{"formula": "ordered Si₀.₅Sn₀.₅", "sg": "P6₃mc", "case": "at 2 GPa", "xc": "LAK", "mean atomic volume [Å3/atom]": 27.5}
{"formula": "calcium tungsten oxide", "sg": "P2/c", "lab value": "CaWO4 (I41/a): volume 13.04 Å³/atom (298 K, diffraction)", "xc": "LDA", "mean atomic volume [Å3/atom]": 12.0}
{"formula": "Co₄Ni₅", "sg": "I4/mmm", "xc": "MACE-MPA-0 (machine-learned potential)", "mean atomic volume [Å3/atom]": 11.0}
{"formula": "Ti2Ni2GeSi", "sg": "R3m", "xc": "PBEsol", "mean atomic volume [Å3/atom]": 14.3}
{"formula": "CCd₂Sc₂", "sg": "R3̄m", "xc": "PET-OMat-S (machine-learned potential)", "mean atomic volume [Å3/atom]": 19.5}
{"formula": "CuLa₃Se₇Si", "sg": "P6₃", "xc": "PET-MAD-S 1.6 (machine-learned potential)", "mean atomic volume [Å3/atom]": 25.7}
{"formula": "cubic zinc telluride", "lab value": "volume 28.22 Å³/atom (diffraction)", "xc": "LDA", "mean atomic volume [Å3/atom]": 27.3}
{"formula": "ordered Cd₀.₂Zn₀.₈Se₀.₄Te₀.₆", "sg": "R3m", "xc": "rMS-RPBEl", "mean atomic volume [Å3/atom]": 28.0}